Calculated properties

Ta5N6 [P6_3/mcm, #193], +4.5% biaxial strain in the (10-10) plane | rev-vdW-DF2 | density of states within about 0.4 eV of the Fermi level: 0.290 states/eV per atom
Fe2CoNiB2 [Fmm2, #42] | r²SCAN+rVV10 | magnetic moment: 1.04 μB/atom
Rb8GaNbO8 [C2/m] | SevenNet-l3i5 (machine-learned potential) | bulk modulus: 17 GPa
BaCdF4 [R-3m, #166] | DFT (PBEsol) | theoretical band gap: 3.83 eV
SnGe3Si2N8 [Pm, #6], +2.4% uniaxial strain along [100] | DFT (PBEsol) | energy relative to the unstrained cell: 3.307 meV/atom | uniaxial stress, positive in tension: 3.947 GPa
CuAuO2 [R-3m, #166] | HSE03+SOC | theoretical band gap: 0.00 eV
HgZnSe2 [R3m], +2.4% biaxial strain in the (11-20) plane | PET-MAD-S 1.6 (machine-learned potential) | energy relative to the unstrained cell: 8.746 meV/atom | mean in-plane stress, positive in tension: 2.172 GPa
Al4P2AsSb [Pmm2, #25], +3% uniaxial strain along [001], other dimensions held | GFN1-xTB (tight binding) | energy relative to the unstrained cell: 5.883 meV/atom | uniaxial stress, positive in tension: 2.792 GPa
Ti2Pt2SiGe [P-4m2, #115], -0.8% biaxial strain in the (001) plane | DFT (PBE) (remark: doubtful) | electron effective mass: 0.51 m_e
wurtzite InAs [P6_3mc, #186], +1.5% biaxial strain in the (0001) plane | DFT (PBE) | theoretical band gap: 0.00 eV [lab value: InAs (wurtzite, P63mc): band gap = 0.44 eV (nanostructure, 300 K, polarized photocurrent spectroscopy)]
InGaAl2Sb4 [P1, #1], P1 order with 50% unlike pairs | PET-OMAD-S+D3(BJ) (machine-learned potential) | energy relative to the Cm order with 46% unlike pairs: 0.993 meV/atom
HfNb5C5 [Cm, #8] | PET-OMat-S (machine-learned potential) | bulk modulus: 222 GPa
L12 Pt3Zn [Pm-3m, #221] | PW91 | density of states within about 0.2 eV of the Fermi level: 0.849 states/eV per atom | mean Fermi velocity: 4.500 10⁵ m/s
PdZnAl4 [I422], -1.2% biaxial strain in the (100) plane | DFT (PBE) | volume: 16.1 Å³/atom
RbLaMoO5 [P4/nmm, #129], at 3 GPa | HSE06@PBE | theoretical smallest direct gap: 5.015 eV
NaSr2O6Cl [Fm-3m, #225] | DFT (PBEsol) | electron effective mass: 0.55 m_e
MoSe2, sheet | HSE06@PBE | theoretical band gap: 2.06 eV
Cs3BrI2 [C2/m, #12] | DFT (PBEsol) | shortest distance from Br to its first shell of neighbours: 3.716 Å | longest distance from Br to its first shell of neighbours: 3.827 Å
Mn3CoNi8 [Pmmm, #47] | PET-OMat-S (machine-learned potential) (remark: without LO-TO splitting) | highest zone-center phonon: 286 cm-1
YGaP2 [P3m1, #156] | PET-OMat-S (machine-learned potential) (remark: doubtful: the cell is unstable against strain in DFT) | elastic constant C11: 71.11 GPa | elastic constant C12: 34.39 GPa | elastic constant C13: 46.65 GPa | elastic constant C33: 102.2 GPa | elastic constant C44: -30.24 GPa
CrSi2-type TaGe2, -4.5% biaxial strain in the (10-10) plane, other dimensions held | r2SCAN meta-GGA | mean distance to the nearest neighbour: 2.552 Å | shortest distance from Ta to its first shell of neighbours: 2.566 Å | longest distance from Ta to its first shell of neighbours: 2.912 Å
Y4Cr6Pt7 [R-3m, #166] | DFT (PBE) | lattice constant a: 12.02 Å | lattice constant c: 7.399 Å
Zr2Fe [I4/mcm, #140], +1.5% uniaxial strain along [100], other dimensions held | PET-OMat-S (machine-learned potential) (remark: without LO-TO splitting) | highest zone-center phonon: 211 cm-1
Li3Ni4NbO8 [C2/m, #12], no spin | DFT (PBE) (remark: doubtful) | density of states within about 0.4 eV of the Fermi level: 0.422 states/eV per atom | energy relative to the ferromagnetic start: -48.09 meV per Ni atom